Calculated properties

crystal & space group & case & experimental value & method & result \\
\hline
hexagonal La2O2S & P-3m1 & - & volume 19.70 Å³/atom (diffraction) & PBEsol & atomic volume 19.2 Å3/atom \\
Br1 K1 Ni2 P1 & I4mm, tetragonal & at 1 GPa & - & TPSS & theoretical E$_g$ 0.00 eV \\